Cs2NaBiCl6 (Fm-3m) by vdW-DF2 -> unit-cell parameter a 11.052 Å [measured: a = 10.843 Å (298 K, diffraction)]
Na3MoO4Cl (#129) by r²SCAN -> unit-cell parameter a 7.440 Å, lattice constant c 5.291 Å [measured: a = 7.494, c = 5.341 Å (296 K, diffraction)]
L21 Ru2MnGa by rev-vdW-DF2 -> unit-cell parameter a 5.956 Å [measured: a = 5.992 Å (L21, 298 K)]
α-V2O5 (Pmmn) by HSE06+D3 -> unit-cell parameter a 3.524 Å, b lattice parameter 11.381 Å, lattice constant c 4.353 Å [measured: a = 11.51, c = 4.37 Å (single crystal, on the paper's own axes)]
dreyerite (bismuth vanadium tetraoxide) by r²SCAN+rVV10 -> unit-cell parameter a 7.271 Å, lattice constant c 6.434 Å [measured: a = 7.303, c = 6.584 Å (diffraction)]
K2PdSe10 (#55) by rev-vdW-DF2 -> unit-cell parameter a 8.265 Å, b lattice parameter 16.380 Å, lattice constant c 11.040 Å
Sn2Ta2O7 (#227) by BEEF-vdW -> unit-cell parameter a 10.755 Å [measured: a = 10.475 Å (pyrochlore, powder)]
α-iron(II) orthosilicate by LDA -> unit-cell parameter a 9.743 Å, b lattice parameter 5.700 Å, lattice constant c 4.970 Å [measured: a = 4.816, b = 10.447, c = 6.083 Å (olivine, 10 K, Pbnm setting, neutron powder diffraction, on the paper's own axes)]
elemental tantalum (#229) by vdW-DF3-opt2 -> unit-cell parameter a 3.294 Å [measured: a = 3.3 Å (bcc, 298 K)]
Co2FeSi (Fm-3m) by revPBE+D3 -> unit-cell parameter a 5.545 Å [measured: a = 5.64 Å (bulk)]
TiFe (Pm-3m) by optB86b-vdW -> unit-cell parameter a 2.930 Å [measured: a = 2.976 Å]
tetragonal rutile tin(IV) oxide by vdW-DF2 -> unit-cell parameter a 4.897 Å, lattice constant c 3.298 Å [measured: a = 4.737, c = 3.185 Å (tetragonal)]
bismuth tellurium iodide (#156) by r²SCAN -> unit-cell parameter a 4.396 Å, lattice constant c 7.272 Å [measured: a = 4.31, c = 6.83 Å (CdI2 type (C6))]
NaSb (#14) by PBEsol -> unit-cell parameter a 6.708 Å, b lattice parameter 6.323 Å, lattice constant c 12.364 Å, β angle 117.29 deg [measured: a = 6.8, b = 6.34, c = 12.48 Å (experimental cell quoted from Crystal Structures 1, on the paper's own axes)]
manganous sulfate (#63) by AM05 -> unit-cell parameter a 5.290 Å, b lattice parameter 8.129 Å, lattice constant c 6.828 Å [measured: a = 5.267, b = 8.046, c = 6.848 Å (diffraction, on the paper's own axes)]
caesium triborate (#19) by optB86b-vdW -> unit-cell parameter a 6.221 Å, b lattice parameter 8.523 Å, lattice constant c 9.093 Å [measured: a = 6.18, b = 8.48, c = 9.17 Å (diffraction, on the paper's own axes)]
KInSe2 (#15) by rVV10 (remark: it relaxed far from the starting structure) -> unit-cell parameter a 11.610 Å, b lattice parameter 11.577 Å, lattice constant c 15.670 Å, β angle 99.87 deg
B1 strontium monotelluride by BEEF-vdW -> unit-cell parameter a 6.773 Å [measured: a = 6.65 Å (rock salt)]
europium diselenide (#140) by HSE06 -> unit-cell parameter a 6.403 Å, lattice constant c 7.902 Å [measured: a = 6.396, c = 7.859 Å (tetragonal, single crystal, 273 K, single-crystal X-ray diffraction)]
Na2Ti2Sb2O (I4/mmm) by HSE06+D3 -> unit-cell parameter a 4.095 Å, lattice constant c 15.907 Å [measured: a = 4.144, c = 16.561 Å]
ordered Ba0.9Sr0.1TiO3 (#75) by PBEsol -> unit-cell parameter a 8.830 Å, lattice constant c 8.060 Å
B2 caesium chloride by rVV10 -> unit-cell parameter a 4.097 Å [measured: a = 4.11 Å (CsCl type, 298 K)]
wolfram (#229) by BLYP -> unit-cell parameter a 3.220 Å [measured: a = 3.16 Å (bcc, 298 K)]
MnGeAs2 (I-42d) by BEEF-vdW -> unit-cell parameter a 5.886 Å, lattice constant c 11.279 Å